DFT results

DFT-HSE06 run on K3La3S3Te2Se (Cm, No. 8) finished: calculated band gap = 2.7 eV
DFT-PBEsol run on V2RhSi2 (P4/mbm, No. 127) finished: lowest ω_opt(Γ) (< 0 if imaginary) = 122.3 cm⁻¹, basal-plane ρe-ph at 300 K = 66.79 micro-ohm cm, phonon-induced electrical resistivity in the c direction at 300 K = 69.37 micro-ohm cm, e-ph coupling constant = 0.356, mean free path le of conduction electrons at 300 K = 3.127 nm
BEEF-vdW run on geikielite (magnesium titanate), +3% biaxial strain in the (11-20) plane finished: calculated Eg^dir = 3.368 eV; vs lab value: unstrained MgTiO3 (R-3): band gap = 3.7 eV (298 K)
r2SCAN+rVV10 run on CsKLi4AsP (Pmm2, No. 25), on the lattice of CsRbLi4AsP finished: calculated Eg^dir = 0.993 eV
TASK run on GdVO4 (gadolinium vanadate) (P2/c, No. 13), on the lattice of GdTaO4 finished: max. atomic spin moment ms = 6.756 μB
DFT-PBEsol run on wurtzite gallium phosphide (P63mc, No. 186), -0.75% biaxial strain in the (10-10) plane finished: cell volume per atom = 20 A^3/atom; vs lab value: unstrained GaP (F-43m): volume = 20.24 Å³/atom (diffraction)
DFT-r2SCAN run on Cu2HgGeTe3Se (Cm) finished: mass density = 6.565 g/cm³, mean NN distance = 2.519 Å, lattice parameter along the a axis = 8.607 Å, lattice parameter b = 8.625 Å, c = 7.249 Å, β angle of the conventional unit cell = 125.9 °
r2SCAN+D3(BJ) run on Pd5SnSe2 (I4/mmm, No. 139), -1.5% biaxial strain in the (001) plane finished: cell volume per atom = 18 A^3/atom
DFT-r2SCAN run on CdZrNi2 (P4/mmm) finished: lowest ω_opt(Γ) (< 0 if imaginary) = 101.0 cm⁻¹, basal-plane ρe-ph at 300 K = 27.44 micro-ohm cm, phonon-induced electrical resistivity in the c direction at 300 K = 32.68 micro-ohm cm, e-ph coupling constant = 0.649, mean free path le of conduction electrons at 300 K = 4.182 nm
DFT-HSE06 run on MgHf4Zn (P4/mmm) finished: cell volume per atom = 21 A^3/atom
DFT-r2SCAN run on Ti2MoSn (Ama2) finished: mass density = 7.492 g/cm³, mean NN distance = 2.619 Å, lattice parameter along the a axis = 5.209 Å, lattice parameter b = 7.198 Å, c = 7.338 Å, average Mo-site bond length (14 nearest neighbors) = 2.998 Å
r2SCAN+SOC run on NbPdCu4 (F-43m, No. 216) finished: enthalpy of formation = -0.1 eV/atom
DFT-HSE06 run on SrCO3 (strontium carbonate) (R3m, No. 160), +2% uniaxial strain along [1-100], other dimensions held (remark: without LO-TO splitting) finished: highest phonon wavenumber at q = 0 (without LO–TO splitting) = 1480 cm⁻¹; vs lab value: unstrained SrCO3 (Pnma): highest zone-centre phonon = 1546 cm⁻¹ (298 K, Raman spectroscopy)
rSCAN run on MgPtCuIn (F-43m, No. 216) finished: near-Fermi-level density of states (DOS, window half-width ≈ 0.2 eV) = 0.279 states/eV per atom, average electron speed at the Fermi level = 11.92 10⁵ m/s
MACE-MPA-0 (machine-learned potential) run on ZrSnO4 (I41md) finished: lowest ω_opt(Γ) (< 0 if imaginary) = 79.21 cm⁻¹
DFT (LDA) run on CdAlPSe (R3m, No. 160) finished: enthalpy of formation = -0.5 eV/atom